According to r²SCAN, Mn3TeO6 (R-3) has an elastic shear modulus of 49 GPa and a Young's modulus E of 130 GPa.

According to r²SCAN, a (20-5) slab of Ag5Au4Zn2 (No. 12) has a workfunction of 4.45 eV.

According to r²SCAN, Ni2Si3 (No. 194) has an elastic shear modulus of 71 GPa and a Young's modulus E of 187 GPa.

According to r2SCAN+rVV10, a (211) slab of YPt2Ge (No. 62) has a workfunction of 4.26 eV.

According to r²SCAN, LaLuO3 (Pnma) (remark: without LO-TO splitting) has a maximum zone-center phonon frequency (no LO-TO splitting) of 623 cm-1.

At the DD-r2SCANH with spin-orbit coupling level, ordered CuBSe0.5S1.5 (No. 5) shows a calculated band gap of 2.60 eV.

At the HSE level, AgInS2 (P-4m2) shows a calculated minimum vertical gap between the valence and conduction bands of 1.31 eV and a calculated E_gap with SO coupling of 1.29 eV. Experimentally, AgInS2 (phase not stated) has a band gap of 1.9 eV (300 K, thermal gap). Experimentally, AgInS2 (I-42d) has a band gap of 1.87 eV (300 K).

According to r2SCAN+rVV10, CaSnSe2 (No. 123) has a crystal density of 4.98 g/cm3, a formation energy ΔE_cp relative to the most competing phases of 24 meV per atom, an E_coh of 4.15 eV/atom and a N(E_F) of 0.00 per eV per atom.

According to r²SCAN, a (112) slab of CaFe2SiC (No. 63) has a workfunction of 3.84 eV.

According to band alignment in G0W0 (on r2SCAN's bands), a (110) slab of Tl2Pt2O7 pyrochlore (remark: a learned potential puts a cut that couldn't be used 0.15 J/m² lower) has a G0W0 ionization potential of the most stable surface of 6.81 eV and an electron affinity χ of the lowest-energy surface from G_0W_0 of 5.11 eV.

According to r²SCAN, a (101) slab of ScMoSi (No. 62) has a workfunction of 3.65 eV.

At the r²SCAN level, Na3OsO4(OH)2 (No. 11) shows a crystal density of 4.32 g/cm3, a formation energy ΔE_cp relative to the most competing phases of -33 meV per atom and an E_coh of 4.22 eV/atom.

At the r²SCAN level, M'-holmium tantalate shows an enthalpy of formation of -3.59 eV/atom.

According to r2SCAN+U, Sr15ZnCo8Nb8O48 (No. 1) has an enthalpy of formation of -2.73 eV/atom.

At the r2SCAN, against HSE06's band edges level, interstitial H (H_i) in vysotskite (palladium sulfide) shows a formation energy of interstitial H⁺ with the Fermi level at the valence band maximum of 0.00 eV.

At the r²SCAN level, a (001) slab of Sr2Zn2Al (No. 71) shows a workfunction of 2.06 eV.